DFT-HSE06 predicts that FrLuO2 (P63/mmc, No. 194) has a calculated smallest valence-to-conduction band separation at the same k-point of 4.23 eV, a calculated band-gap energy (incl. SOC) of 3.74 eV and a calculated SOC-corrected minimum direct gap of 4.19 eV.

DFT-HSE06 predicts that Sr2FeAl3O8 (P21, No. 4) has a calculated smallest valence-to-conduction band separation at the same k-point of 4.79 eV.

r2SCAN+rVV10 gives Cs2CdU3S8 (R3m, No. 160) a calculated smallest valence-to-conduction band separation at the same k-point of 0.37 eV and a calculated band-gap energy (incl. SOC) of 0.30 eV.

r2SCAN+U+rVV10 gives RbMnICl6 (Cm, No. 8) a calculated smallest valence-to-conduction band separation at the same k-point of 0.62 eV and a calculated band-gap energy (incl. SOC) of 0.43 eV.

DFT-HSE06 gives SrLa2ZnO5 (I4/mcm, No. 140) a calculated smallest valence-to-conduction band separation at the same k-point of 5.01 eV and a calculated band-gap energy (incl. SOC) of 4.76 eV.

DFT-HSE06 gives Li2Ce2O2TeSe (P4mm, No. 99) a calculated smallest valence-to-conduction band separation at the same k-point of 2.69 eV.

DFT-HSE06 predicts that Ba3BiP (P21/c, No. 14) has a calculated smallest valence-to-conduction band separation at the same k-point of 1.17 eV, a calculated band-gap energy (incl. SOC) of 0.84 eV and a calculated SOC-corrected minimum direct gap of 1.00 eV.

r2SCAN+rVV10 gives C40H28CuN2O6 (P-1, No. 2) a calculated smallest valence-to-conduction band separation at the same k-point of 1.40 eV.

DFT-HSE06 predicts that La2Ti4O11 (C2/c, No. 15) has a calculated smallest valence-to-conduction band separation at the same k-point of 4.91 eV and a calculated band-gap energy (incl. SOC) of 4.87 eV.

DFT-HSE06 predicts that Na5At4Cl (I4/mmm, No. 139) has a calculated smallest valence-to-conduction band separation at the same k-point of 3.55 eV, a calculated band-gap energy (incl. SOC) of 2.57 eV and a calculated SOC-corrected minimum direct gap of 2.57 eV.

DFT-HSE06 predicts that ZnSe (P42/mnm, No. 136) has a calculated smallest valence-to-conduction band separation at the same k-point of 2.55 eV, a calculated band-gap energy (incl. SOC) of 2.41 eV and a calculated SOC-corrected minimum direct gap of 2.41 eV. In experiments on ZnSe (F-43m), the band gap is 2.58 eV (298 K). In experiments on ZnSe (cubic, F-43m), the band gap is 2.6 eV.

DFT-HSE06 predicts that KBa2TeO6 (P21/c, No. 14) has a calculated smallest valence-to-conduction band separation at the same k-point of 0.76 eV.

DFT-HSE06 gives TlF4 (C2/m, No. 12) a calculated smallest valence-to-conduction band separation at the same k-point of 4.58 eV, a calculated band-gap energy (incl. SOC) of 4.36 eV and a calculated SOC-corrected minimum direct gap of 4.55 eV.

DFT-HSE06 predicts that Cs3InBi2 (Ibam) has a calculated smallest valence-to-conduction band separation at the same k-point of 0.75 eV, a calculated band-gap energy (incl. SOC) of 0.31 eV and a calculated SOC-corrected minimum direct gap of 0.36 eV.

DFT-HSE06 predicts that Fr2KNiF6 (I4/mmm, No. 139) has a calculated smallest valence-to-conduction band separation at the same k-point of 3.13 eV and a calculated band-gap energy (incl. SOC) of 3.10 eV.

DFT-HSE06 gives NbO2F (P212121, No. 19) a calculated smallest valence-to-conduction band separation at the same k-point of 4.46 eV and a calculated band-gap energy (incl. SOC) of 4.33 eV. In the lab, NbO2F (alloy, Pm-3m) shows a band gap of 3.1 eV (diffuse reflectance).

DFT-HSE06 predicts that K5CuP2 (R-3m) has a calculated smallest valence-to-conduction band separation at the same k-point of 1.94 eV and a calculated band-gap energy (incl. SOC) of 1.78 eV.

DFT-HSE06 predicts that AgTcCl4 (P-1, No. 2) has a calculated smallest valence-to-conduction band separation at the same k-point of 2.62 eV.

DFT-HSE06 predicts that Li2MnUCl8 (P2/m, No. 10) has a calculated smallest valence-to-conduction band separation at the same k-point of 3.11 eV.

r2SCAN+rVV10 gives Ge3S2Cl2 (C2/m) a calculated smallest valence-to-conduction band separation at the same k-point of 1.66 eV.

DFT-HSE06 predicts that Na5AuO4 (C2/m, No. 12) has a calculated smallest valence-to-conduction band separation at the same k-point of 3.46 eV, a calculated band-gap energy (incl. SOC) of 3.30 eV and a calculated SOC-corrected minimum direct gap of 3.48 eV.

DFT-HSE06 gives K3AuSn4 (Pmmn, No. 59) a calculated smallest valence-to-conduction band separation at the same k-point of 0.88 eV, a calculated band-gap energy (incl. SOC) of 0.78 eV and a calculated SOC-corrected minimum direct gap of 0.86 eV.

DFT-HSE06 predicts that SnWO4 (P213) has a calculated smallest valence-to-conduction band separation at the same k-point of 4.74 eV, a calculated band-gap energy (incl. SOC) of 4.55 eV and a calculated SOC-corrected minimum direct gap of 4.55 eV. When it is measured, the optical gap is 2.91 eV (β, powder, microcubes) and the band gap is 2.7 eV (β, approximate).

DFT-HSE06 gives Na2YNpO6 (P21/c) a calculated smallest valence-to-conduction band separation at the same k-point of 3.17 eV, a calculated band-gap energy (incl. SOC) of 2.78 eV and a calculated SOC-corrected minimum direct gap of 2.84 eV.

DFT-HSE06 predicts that Ba2PmInS5 (Cmc21, No. 36) (remark: 4f levels left out) has a calculated smallest valence-to-conduction band separation at the same k-point of 2.60 eV.

DFT-HSE06 gives Na2MgZrSe4 (P2/m, No. 10) a calculated smallest valence-to-conduction band separation at the same k-point of 1.47 eV, a calculated band-gap energy (incl. SOC) of 1.32 eV and a calculated SOC-corrected minimum direct gap of 1.32 eV.

r2SCAN+rVV10 gives TlAgSbBr5 (C2/c) a calculated smallest valence-to-conduction band separation at the same k-point of 2.10 eV and a calculated band-gap energy (incl. SOC) of 1.99 eV.

DFT-HSE06 gives AgIn(SO4)2 (R-3, No. 148) a calculated smallest valence-to-conduction band separation at the same k-point of 4.95 eV, a calculated band-gap energy (incl. SOC) of 4.81 eV and a calculated SOC-corrected minimum direct gap of 4.81 eV.

DFT-HSE06 gives K3Ce2MgS6 (C2/m) a calculated smallest valence-to-conduction band separation at the same k-point of 0.18 eV.

DFT-HSE06 predicts that K5AuAs2 (P63/mmc) has a calculated smallest valence-to-conduction band separation at the same k-point of 1.10 eV, a calculated band-gap energy (incl. SOC) of 1.00 eV and a calculated SOC-corrected minimum direct gap of 1.00 eV.

DFT-HSE06 gives Na3Y3(BO3)4 (P63mc, No. 186) a calculated smallest valence-to-conduction band separation at the same k-point of 4.66 eV and a calculated band-gap energy (incl. SOC) of 4.66 eV.

DFT-HSE06 predicts that Fr2NaMoCl6 (Fm-3m, No. 225) has a calculated smallest valence-to-conduction band separation at the same k-point of 3.60 eV.